RbVOF3 (Pbam): theory against experiment

Volume. Calculations give 16.04 Å³/atom with r2SCAN+U. Experiment gives 15.86 Å³/atom (93 K, diffraction).